BaZn2Si2O7 (Cmcm, No. 63) | DFT-r2SCAN | lattice thermal conductivity along the most conductive direction at 300 K (BTE, r2SCAN) 3.39 W m-1 K-1
La2Pd2O7 (Fd-3m, No. 227) | the Bethe-Salpeter equation for an X-ray absorption spectrum (on r2SCAN's bands) (remark: at one of O's 2 sites) | O K-edge XANES first-peak cross section (BSE) 2.68 Mb
pyrite-type RhTe2 | DFT-r2SCAN | volume 22.9 Å3/atom [experiment: volume 22.27 Å³/atom (diffraction)]
Sc2BiO (P4/nmm, No. 129) | DFT-r2SCAN | volume 20.1 Å3/atom
NdMg4Ga2 (Cmmm), (010) surface | DFT-r2SCAN | surface energy 0.85 J/m²
chalcopyrite CdGeP2 (I-42d), (116) surface | DFT-r2SCAN | surface energy 0.78 J/m²
(010) BiNbO4 surface (Pbcn, No. 60) | r2SCAN+rVV10 | surface energy 0.60 J/m²
Y2TeSe2 (Immm, No. 71) | r2SCAN+rVV10 | volume 31.6 Å3/atom
Sn2SeS (Pmc21, No. 26) | strained cells' levels (r2SCAN, without spin-orbit coupling) | DP constant for holes 4.2 eV
Ba6PtCu (R-3, No. 148) | DFT-r2SCAN | modulus of rigidity 7 GPa | E 18 GPa
KNa2GaS3 (P21/c, No. 14) | r2SCAN, of the electrons alone, at long wavelengths | birefringence magnitude 0.046 | optical index n 1.878
Ge2TeSe (R-3m, No. 166) | r2SCAN with the gap of HSE06, with independent particles | thin-film extinction coefficient (k) at λ = 248 nm 2.57 | thin-film refractive index (n) at λ = 248 nm 0.53